W$_2$O$_3$Se$_3$ (space group Cmm2) was studied in PET-MAD-S 1.6 (machine-learned potential), where its mean atomic volume equals 27.8 Å3/atom.
Within PET-MAD-S 1.6+D3(BJ) (machine-learned potential), Cd$_3$Hg$_2$S$_3$Se$_2$ (space group R3m) is found to have a mean atomic volume of 26.6 Å3/atom.
Si5C3Ge2 (space group I-4m2) (at 3 GPa) was studied in MACE-MPA-0 (machine-learned potential) (remark: doubtful: it relaxed to a cell whose proportions differ from the given one's by over 8%), where its mean atomic volume equals 13.7 Å3/atom.
In experiments on unstrained Te (P3121), the volume is 33.94 Å³/atom (diffraction). Within PET-MAD-S 1.6+D3(BJ) (machine-learned potential), trigonal Te (space group P3121) (+1% biaxial strain in the (0001) plane) is found to have a mean atomic volume of 35.3 Å3/atom.
Within PBE+D3(BJ), TaMo$_3$S$_8$ (space group P-6m2) is found to have a mean atomic volume of 17.6 Å3/atom.
Within PBE+U, GdOs4Sn6 (space group I-42m) is found to have a mean atomic volume of 21.9 Å3/atom.
Within PBE, Pb$_5$STe$_4$ (space group I4/mmm) is found to have a mean atomic volume of 33.8 Å3/atom.
Within PET-MAD-S 1.6 (machine-learned potential), TaMo$_5$N$_6$ (space group C2/m) (ε_[010] = +2.4%, uniaxial) is found to have a mean atomic volume of 10.2 Å3/atom.
As measured, NiGe (Pnma) has a volume of 13.40 Å³/atom (diffraction). MnP-type NiGe was studied in PET-MAD-S 1.6 (machine-learned potential), where its mean atomic volume equals 13.3 Å3/atom.
Ag$_3$Cu$_9$Sn$_4$ (space group Pm) (ε_[001] = +1.5%, uniaxial) was studied in RPBE, where its mean atomic volume equals 16.7 Å3/atom.
Within PET-OMat-S (machine-learned potential), PtNiGeSi (space group Pm) (ε_[010] = +0.75%, uniaxial) is found to have a mean atomic volume of 14.2 Å3/atom.
Within LDA, CdCoO$_2$ (space group P-4m2) (remark: not the ground state) is found to have a mean atomic volume of 12.9 Å3/atom.
HfZrSi$_4$ (space group Pmma) (biaxially strained by -0.5% in the (010) plane) was studied in PET-OMAD-S (machine-learned potential), where its mean atomic volume equals 16.0 Å3/atom.
Measurements on LaAlO3 (R-3c) at ambient pressure find a volume of 11.05 Å³/atom (diffraction). rhombohedral LaAlO$_3$ (P = 3 GPa) was studied in PBEsol, where its mean atomic volume equals 10.6 Å3/atom.
Within PBEsol, O3-NaCrO$_2$ (space group R-3m) (remark: not the ground state) is found to have a mean atomic volume of 10.2 Å3/atom.
In experiments on unstrained VZn3 (Pm-3m), the volume is 14.24 Å³/atom (diffraction). Within WC, VZn$_3$ (space group Pm-3m) (biaxially strained by -4.5% in the (001) plane) is found to have a mean atomic volume of 12.5 Å3/atom.